Simulation summary

alpha-mercuric sulfide; HSE06; calculated minimum vertical gap between the valence and conduction bands 2.26 eV; vs observed: band gap 2.0 eV (α (cinnabar, hexagonal))
fluorite-type PtIn₂; r2SCAN; net magnetic moment μ 0.00 μB/atom
wurtzite MgTe in P63mc; PBE; formation energy per atom -0.88 eV/atom; vs observed: formation enthalpy -208 kJ/mol, or -1.08 eV/atom (powder, tabulated experimental enthalpy)
CsHgSb in P-6m2; HSEsol; density ρ 6.44 g/cm^3